- CoCuAl (space group F-43m), (110) surface, 3.9 Å film: PBE electron work function 4.12 eV
- 3R-niobium diselenide, atomically thin sheet, 2L: PBE+D3(BJ) electron work function 5.53 eV [experiment: NbSe2 (P63/mmc): work function = 5.9 eV]
- FeCoPd2 (space group Pmmm), Mn substituting for Fe, 1 in 8: MACE-MPA-0 (machine-learned potential) energy of substitution -0.22 eV
- chromium sulfide bromide (space group Pmmn), atomically thin sheet, 1 monolayer: rSCAN highest spin magnetic moment among all atomic sites 3.043 μ_B